Calculated properties

Hg₄SnSeTe₄ [R3m]
functional: PBEsol
volumetric mass density: 9.311 g cm⁻³
mean NN distance: 2.956 angstrom
a-axis length: 4.217 angstrom
lattice parameter c: 52.47 angstrom
Hg-site bond length averaged over the 6 nearest neighbours: 2.991 angstrom

ordered TiS₁.₇₅Se₀.₂₅ [R3m]
functional: PBE
volumetric mass density: 3.397 g cm⁻³
mean NN distance: 2.406 angstrom
a-axis length: 7.021 angstrom
lattice parameter c: 17.00 angstrom
Ti-site bond length averaged over the 6 nearest neighbours: 2.453 angstrom

SnZnCdO₄ [Imma]
functional: PBEsol
volumetric mass density: 6.704 g cm⁻³
mean NN distance: 2.051 angstrom
a-axis length: 6.158 angstrom
unit cell dimension b: 6.402 angstrom
lattice parameter c: 9.061 angstrom
Sn-site bond length averaged over the 6 nearest neighbours: 2.110 angstrom

Pt₄YLaGe₄ [P4mm]
functional: PBEsol
volumetric mass density: 11.59 g cm⁻³
mean NN distance: 2.628 angstrom
a-axis length: 4.321 angstrom
lattice parameter c: 9.969 angstrom
mean first-shell distance at the Ge site: 2.501 angstrom

Al₄N₃P [Amm2]
functional: PBEsol
volumetric mass density: 2.974 g cm⁻³
mean NN distance: 1.964 angstrom
a-axis length: 3.262 angstrom
unit cell dimension b: 6.651 angstrom
lattice parameter c: 9.312 angstrom
mean first-shell distance at the Al site: 1.998 angstrom

iron [Im3̄m], -1.6% biaxial strain in the (001) plane
functional: LDA
volumetric mass density: 9.023 g cm⁻³
mean NN distance: 2.373 angstrom
smallest first-neighbour distance of iron: 2.373 angstrom
maximum first-shell bond length around iron: 2.373 angstrom
strain component in the direction normal to (001): 1.928 %
expt.: unstrained Fe (Im-3m): density 7.9 g/cm³ (99.95% pure)

ordered SnS₀.₅Se₀.₅ [R3̄m]
functional: PBEsol
volumetric mass density: 5.792 g cm⁻³
mean NN distance: 2.903 angstrom
a-axis length: 4.137 angstrom
lattice parameter c: 20.22 angstrom
Sn-site bond length averaged over the 6 nearest neighbours: 2.924 angstrom

ordered Sn₀.₅Ge₀.₅ [F4̄3m], -0.5% biaxial strain in the (110) plane
functional: PBE
volumetric mass density: 5.314 g cm⁻³
mean NN distance: 2.685 angstrom
smallest first-neighbour distance of germanium: 2.685 angstrom
maximum first-shell bond length around germanium: 2.690 angstrom
strain component in the direction normal to (110): 0.318 %

zinc metastannate [Pnma]
functional: PBEsol
volumetric mass density: 6.961 g cm⁻³
mean NN distance: 2.016 angstrom
a-axis length: 5.323 angstrom
unit cell dimension b: 7.832 angstrom
lattice parameter c: 5.312 angstrom
minimum nearest-neighbour distance for Sn: 2.039 angstrom

Ti₂Pb₃C₃Sn₂ [R3m]
functional: LDA
volumetric mass density: 8.329 g cm⁻³
mean NN distance: 2.343 angstrom
a-axis length: 3.459 angstrom
lattice parameter c: 57.19 angstrom
mean first-shell distance at the Ti site: 2.855 angstrom

TiZrSr₂O₆ [Pmm2]
functional: PBE
volumetric mass density: 5.080 g cm⁻³
mean NN distance: 2.135 angstrom
a-axis length: 4.077 angstrom
unit cell dimension b: 5.728 angstrom
lattice parameter c: 5.743 angstrom
mean first-shell distance at the Sr site: 2.775 angstrom

SnPbSc₂O₆ [P4/mmm]
functional: PBE
volumetric mass density: 6.184 g cm⁻³
mean NN distance: 2.198 angstrom
a-axis length: 4.094 angstrom
lattice parameter c: 8.198 angstrom
Sn-site bond length averaged over the 12 nearest neighbours: 2.776 angstrom

HfNiSi4 [P2/c]
functional: PBEsol
volumetric mass density: 6.623 g cm⁻³
mean NN distance: 2.376 angstrom
a-axis length: 5.741 angstrom
unit cell dimension b: 4.871 angstrom
lattice parameter c: 6.290 angstrom
conventional unit-cell parameter β: 94.85 °

Ca2TiRuO6 [I4/m]
functional: PBE
volumetric mass density: 4.665 g cm⁻³
mean NN distance: 2.057 angstrom
a-axis length: 5.427 angstrom
lattice parameter c: 7.857 angstrom
Ca-site bond length averaged over the 12 nearest neighbours: 2.749 angstrom

tungsten carbide [F4̄3m]
functional: PBE
volumetric mass density: 12.55 g cm⁻³
mean NN distance: 2.034 angstrom
a-axis length: 4.697 angstrom
W-site bond length averaged over the 4 nearest neighbours: 2.034 angstrom
expt.: WC (P-6m2): density 15.8 g/cm³ (297 K, approximate)

niobium
functional: PBEsol
volumetric mass density: 8.822 g cm⁻³
mean NN distance: 2.832 angstrom
a-axis length: 3.270 angstrom
Nb-site bond length averaged over the 8 nearest neighbours: 2.832 angstrom
expt.: density 8.56 g/cm³ (bcc, polycrystal, 298 K, as-deposited CVD at 1150 C), a = 3.3 Å (body-centred cubic, 300 K, X-ray diffraction)